First-principles data

1. O3PbZr [P4mm]: GGA-PBE V/N 15.1 Å3/atom [observed: O3PbZr (Pbam): volume = 14.25 Å³/atom (300 K, diffraction)]
2. Al2Ta [P6222]: GGA-PBEsol lowest ω_opt(Γ) (< 0 if imaginary) -63.59 cm⁻¹
3. AlNbO4 [P-4m2], under 10 GPa pressure: PET-OMAD-S (machine-learned potential) (remark: without LO-TO splitting) highest-frequency Γ mode without LO–TO splitting 760 cm⁻¹
4. NaCl-type HgTe: GGA-PBEsol V/N 27.1 Å3/atom [observed: HgTe (F-43m): volume = 34.01 Å³/atom (diffraction)]
5. Ge6NbZr2 [C222]: PET-OMat-S (machine-learned potential) lowest ω_opt(Γ) (< 0 if imaginary) 83.58 cm⁻¹
6. ordered Ge0.25Si0.75O2 [C2/m], under biaxial strain of +2% in the (100) plane: GGA-PBEsol V/N 8.4 Å3/atom
7. NiPtSi2 [Pmn21], -0.5% uniaxial deformation along [010]: GGA-PBEsol calculated E_gap 0.00 eV
8. AlFeNiRu [F-43m]: GGA-PBEsol D(E) averaged from about 0.2 eV below to about 0.2 eV above E_F 0.829 states/eV per atom, ⟨v_F⟩ 2.388 10⁵ m/s, electron spin polarization in an energy window around E_F -62.88 %, maximum spin magnetic moment on a single atom 2.855 μB
9. CoFe [Pm-3m], ε = +2% along [111], all other strain components zero: WC D(E) averaged from about 0.2 eV below to about 0.2 eV above E_F 0.741 states/eV per atom, electron spin polarization in an energy window around E_F -61.75 %, maximum spin magnetic moment on a single atom 2.743 μB [observed: unstrained CoFe (ordered CsCl type, Pm-3m): ordered moment = 3.05 μB (for Fe, approximate)]
10. ordered Sn0.5Si0.5C [P3m1], (0001) in-plane biaxial strain of +2.4%, no out-of-plane cell relaxation: GGA-PBEsol orientationally averaged effective hole mass (harmonic average) 0.404 mₑ
11. ordered In0.75Ga0.25Se [I-42m]: PET-OMat-S (machine-learned potential) V/N 27.9 Å3/atom
12. cubic HfO2, under 16 GPa pressure: GGA-PBEsol density 11.46 g/cm^3 [observed: HfO2 (cubic, Fm-3m) at ambient pressure: density = 10.43 g/cm³]
13. MoNb [Pm-3m]: LDA V/N 16.1 Å3/atom
14. wurtzite AsIn [P63mc], under 1 GPa pressure: HSE calculated E_g (direct) 0.290 eV [observed: AsIn (wurtzite, P63mc): band gap = 0.48 eV (nanostructure, 10 K, polarized photocurrent spectroscopy)]
15. Ag2Au2In [P3m1], in the Au2Cu2In lattice: GGA-PBEsol mean nearest-neighbour (NN) spacing 2.751 Å, ⟨d⟩ from the Ag site to its 12 NNs 2.821 Å
16. Fe5Ni3 [C222], under biaxial strain of +2% in the (001) plane: LDA calculated E_gap 0.00 eV
17. Hf2S6Zr [C2/m], under biaxial strain of -4.5% in the (001) plane: revPBE calculated E_gap 0.43 eV
18. VGe2Sb [P3m1], at 2 GPa: rev-vdW-DF2 V/N 22.0 Å3/atom
19. BiSSbTe2, two-dimensional (2D) nanosheet: HSE03 (remark: doubtful) E_vac − E_CBM 4.75 eV
20. PdCuSn2 [Pnnm]: GGA-PBE D(E) averaged from about 0.2 eV below to about 0.2 eV above E_F 0.375 states/eV per atom
21. GePdPt3Si3 [Pm], under biaxial strain of -3% in the (010) plane: GGA-PBE longest Ge bond length in the first coordination shell 2.942 Å, lattice strain Δd/d_0 of the (010) planes 3.719 %
22. rock-salt NSc [Fm-3m]: GGA-PBE V/N 11.4 Å3/atom [observed: volume = 11.39 Å³/atom (diffraction)]
23. B2 RuAl [Pm-3m], -1.2% biaxial strain in the (001) plane: revTPSS D(E) averaged from about 0.2 eV below to about 0.2 eV above E_F 0.765 states/eV per atom, ⟨v_F⟩ 5.687 10⁵ m/s, strain energy per atom 4.479 meV per atom, average in-plane normal stress (+ tensile, − compressive) -4.504 GPa
24. Al4CoIr2Ni [I4mm]: optB88-vdW D(E) averaged from about 0.2 eV below to about 0.2 eV above E_F 0.376 states/eV per atom
25. S [P3221]: revPBE+D3 effective mass of electrons 1.17 mₑ
26. Cs2Fe2O7Sb2 [P-3m1]: PBE+U E_form -1.84 eV/atom
27. beta-GeTe: rev-vdW-DF2 unit-cell edge length a 5.985 Å, density 6.205 g/cm^3, mean nearest-neighbour (NN) spacing 2.992 Å, smallest separation between any germanium atom and another atom 2.992 Å [observed: a = 5.996 Å (rock salt), density = 6.14 g/cm³ (halite)]
28. N2NbZr [P4/mmm], (110) in-plane biaxial strain of -3.6%, no out-of-plane cell relaxation: GGA-PBEsol calculated E_gap 0.00 eV
29. S2SnZn [P-6m2], under 0.5 GPa pressure: HSE06@PBE calculated E_g (direct) 1.325 eV
30. K2PdC2 [P-3m1], +2.4% uniaxial strain along [0001]: HSE calculated E_gap 2.42 eV [observed: K2PdC2 (P-3m1): optical gap = 2.55 eV (at the absorption edge's inflection point, at an unstated temperature, by diffuse reflectance, on a powder)]
31. ordered GaSe0.5S0.5 [P3m1]: MACE-MPA-0+D3(BJ) (machine-learned potential) E_form -0.66 eV/atom
32. I2Mn, two-dimensional (2D) nanosheet: MACE-MPA-0 (machine-learned potential) (remark: not the ground state; without LO-TO splitting) highest-frequency Γ mode without LO–TO splitting 185 cm⁻¹